Computed values

Compound  Symmetry  System  Theory  Remark  Result  measured
A15-type V3Ge  -  -  r2SCAN+D4  -  spin moment at the V site 0.12 μ_B  -
RbTbSe2  R-3m  -  revTPSS  -  formation energy -1.82 eV/atom  -
O'3-NaNiO2  -  -  r2SCAN+U  -  formation energy -1.36 eV/atom  -
pyrite-type MnTe2  -  -  HSE06, corrected for spin-orbit coupling  -  formation energy -0.51 eV/atom  formation enthalpy = -125.6 kJ/mol
Ruddlesden-Popper Sr2TiO4  -  -  DFT-r2SCAN  of the electrons alone, at long wavelengths  real part of the refractive index 2.13; birefringence Δn 0.0529  -
cubic Laves phase HfV2  -  -  r2SCANh  in its own antiferromagnetic order  net magnetic moment μ 0.00 μ_B/atom  -
Yb  Fm-3m  -  r2SCAN+D3  -  lattice constant a 5.140 Å  a = 5.46 Å (fcc, 298 K)
β-FeB  -  -  rVV10  -  formation energy -0.32 eV/atom  formation enthalpy = -71.2 kJ/mol (powder, 298 K)
Sr2SnSe5  P2_12_12, #18  -  r2SCAN0  -  calculated electronic band gap 2.82 eV  -
BaLa2In2S7  Pbam, #55  -  BEEF-vdW  -  volume per atom 25.4 Å3/atom  -
monoclinic MoO2  -  -  optB86b-vdW  -  formation energy -2.11 eV/atom  formation enthalpy = -586 kJ/mol (monoclinic, 298 K)
H-phase Ti2CS  -  -  DFT-r2SCAN  -  formation energy -1.43 eV/atom  -
CrBr3  R-3  -  r2SCAN-L  -  spin moment at the Cr site 2.78 μ_B  ordered moment = 2.83 μB (rhombohedral BiI3 type, for Cr, polarized neutron diffraction)
OsAl2  I4/mmm  -  SCAN  -  formation energy -0.70 eV/atom  -
cubic Cs2NaFeCl6  -  -  r2SCAN+D4  the highest of several; with HSE06's ε∞  LO(Γ) frequency 298 1/cm  -
RuSe2  Pa-3  on the r2SCAN structure  HSE06 with spin-orbit coupling  -  calculated minimum direct band gap 1.34 eV  -
CuH  P63mc  -  DFT-HSE06  -  lattice constant a 2.866 Å; c-axis lattice parameter 4.565 Å  a = 2.899, c = 4.623 Å (wurtzite)
Pd  Fm-3m, #225  -  MS2  -  isotropic modulus of rigidity 64.7 GPa; Young's modulus of a randomly oriented polycrystal 175 GPa; ν (polycrystalline) 0.355; C11 260 GPa; C12 173 GPa; C13 173 GPa  shear modulus = 43 GPa (polycrystal, coarse-grained, fully dense), Young's modulus = 124 GPa (fcc), Poisson's ratio = 0.39 (296 K, annealed), C11 = 222.13 GPa (single crystal, 293 K, ultrasonic), C12 = 177.1 GPa (single crystal, 293 K, ultrasonic)
ErCl3  C2/m, #12  -  DFT-PBEsol  4f levels left out  calculated minimum direct band gap 5.09 eV  -
W5Si3-type Cr5Si3  -  -  DFT-r2SCAN  -  volume per atom 12.2 Å3/atom  volume = 12.18 Å³/atom (diffraction)
stibnite-type Bi2S3  -  -  DFT-PBEsol  of the electrons alone, at long wavelengths  real part of the refractive index 3.91; birefringence Δn 0.457  -
Na3MoO4Cl  P4/nmm, #129  -  optB88-vdW  -  formation energy -2.24 eV/atom  -
CuSO4  Pnma  -  PBE0  -  low-frequency dielectric constant 7.6  static permittivity = 10.3 (293 K, anhydrous)
α-Dy  -  -  DFT-PBE  4f moments left out  spin moment at the Dy site 0.00 μ_B  ordered moment = 9.5 μB (for Dy, same in ferromagnetic and helical states, neutron diffraction)
C40 VSi2  -  -  PBE0  -  Debye temperature θD 850 K  Debye temperature = 665 K (calorimetric, low-temperature specific heat)
Na2ZnSn2S6  Fdd2, #43  -  DFT-r2SCAN  -  lattice constant a 13.073 Å; lattice parameter b 23.717 Å; c-axis lattice parameter 7.335 Å  a = 12.951, b = 23.58, c = 7.285 Å (293 K, diffraction, on the paper's own axes)
stannite-type Cu2CdSnSe4  -  -  SCAN  -  formation energy -0.40 eV/atom  -
full-Heusler Ru2TiGe  -  -  B3LYP  -  calculated electronic band gap 1.09 eV  -
half-Heusler HfPdSn  F-43m, #216  -  DFT-HSE06  -  lattice constant a 6.319 Å  a = 6.299 Å (diffraction)
Tl2Ba2CaCu2O8  I4/mmm, #139  -  DFT-PBEsol  -  spin moment at the Cu site 0.00 μ_B  -
tetragonal Na3SbS4  -  -  r2SCAN+rVV10  -  formation energy -0.94 eV/atom  -
tetragonal PbWO4  -  -  B3LYP  -  calculated minimum direct band gap 5.14 eV  optical gap = 4.2 eV (room-temperature reflectance maximum)